First-principles data

Within PET-OMat-S (machine-learned potential), orthorhombic Ba₃B₂As₄ [P2₁2₁2₁, no. 19] is found to have a volume per atom of 32.6 Å3/atom. Within DFT (LDA), tetragonal ZrBa₂S₄ [I4/mmm, no. 139] ((001)-plane biaxial strain: +0.5%) is found to have a volume per atom of 26.7 Å3/atom. Within SevenNet-l3i5 (machine-learned potential), ScIn2GaO6 [R3] (-1.2% biaxial strain in the (0001) plane) is found to have a volume per atom of 12.0 Å3/atom. cubic PtSi (platinum silicide) [P2₁3, no. 198] was studied in MACE-MPA-0 (machine-learned potential), where its volume per atom equals 14.8 Å3/atom. In experiments on PtSi (Pnma), the volume is 14.79 Å³/atom (diffraction). tetragonal FeRuPr₂Si₂ [P-4m2, no. 115] was studied in DFT (PBEsol) (remark: doubtful), where its volume per atom equals 18.5 Å3/atom. Within BLYP, AuAgZn2 [Fm-3m] (+2.4% biaxial strain in the (001) plane) is found to have a volume per atom of 17.5 Å3/atom. In experiments on unstrained AuAgZn2 (Fm-3m), the volume is 15.60 Å³/atom (diffraction). hexagonal Bi₂Re₃S₃ [P-62m, no. 189] was studied in PET-OMAD-S (machine-learned potential), where its volume per atom equals 19.0 Å3/atom. AlBNP [Pmm2] was studied in PET-OMat-S (machine-learned potential) (remark: doubtful: it relaxed to a cell whose proportions differ from the given one's by over 8%), where its volume per atom equals 11.4 Å3/atom. Within DFT (PBEsol), trigonal K₃ClI₂ [P-3m1, no. 164] ((11-20)-plane biaxial strain: +2.4%) is found to have a volume per atom of 39.5 Å3/atom. Within PET-MAD-S 1.6 (machine-learned potential), W3Ag2 [Fmmm] is found to have a volume per atom of 16.4 Å3/atom. Within GFN1-xTB (tight binding), monoclinic Ni₂Co₃Si₁₀ [C2/m, no. 12] ((001)-plane biaxial strain: -4.5%) is found to have a volume per atom of 13.9 Å3/atom. NaCl-type yttrium phosphide was studied in PET-OMAD-S (machine-learned potential), where its volume per atom equals 22.0 Å3/atom. In experiments on YP (Fm-3m), the volume is 22.57 Å³/atom (diffraction). Within DFT (PBE), orthorhombic PTaO₄ [Cmmm, no. 65] is found to have a volume per atom of 11.4 Å3/atom. monoclinic Ga₂GeSiO₇ [Cm, no. 8] was studied in r2SCAN+D3(BJ)-ATM, where its volume per atom equals 10.9 Å3/atom. Within DFT (PBEsol), Cd3Be3SSe5 [P3m1] is found to have a volume per atom of 21.7 Å3/atom. SiGe5N8 [Pm] (-0.8% biaxial strain in the (001) plane) was studied in DFT (PBE), where its volume per atom equals 12.4 Å3/atom. hexagonal MnInO₃ [P6₃/mmc, no. 194] was studied in PW91, where its volume per atom equals 12.1 Å3/atom. Within DFT (LDA), trigonal CSi₇ [P3m1, no. 156] (at a pressure of 6 GPa) is found to have a volume per atom of 16.4 Å3/atom. Within PET-MAD-S 1.6 (machine-learned potential), hexagonal Ga₃Hf₅ [P6₃/mcm, no. 193] ((0001)-plane biaxial strain: -1.2%) is found to have a volume per atom of 19.2 Å3/atom. As measured, unstrained Ga3Hf5 (P63/mcm) has a volume of 19.48 Å³/atom (diffraction). Within PBE+D3(BJ), rhombohedral Zn₂NCl [R3m, no. 160] ((0001)-plane biaxial strain: -1%) is found to have a volume per atom of 16.3 Å3/atom. wurtzite zinc oxide (ε_[1-100] = +1.6%, uniaxial) was studied in MACE-MPA-0 (machine-learned potential), where its volume per atom equals 12.5 Å3/atom. Measurements on unstrained ZnO (P63mc) find a volume of 11.90 Å³/atom (298 K, diffraction). Within DFT (PBE), η-Sn₄Au [Ccce, no. 68] is found to have a volume per atom of 26.4 Å3/atom. In the lab, Sn4Au (Aea2) shows a volume of 24.84 Å³/atom (diffraction). Within DFT (PBE), Nb [Im-3m] (at 4 GPa) is found to have a volume per atom of 17.7 Å3/atom. In experiments on Nb (Im-3m) at ambient pressure, the volume is 18.07 Å³/atom (diffraction). Within non-SCC DFTB (tight binding), β-tridymite silica ((0001)-plane biaxial strain: +1%) is found to have a volume per atom of 16.4 Å3/atom. In experiments on unstrained SiO2 (P63/mmc), the volume is 15.23 Å³/atom (diffraction).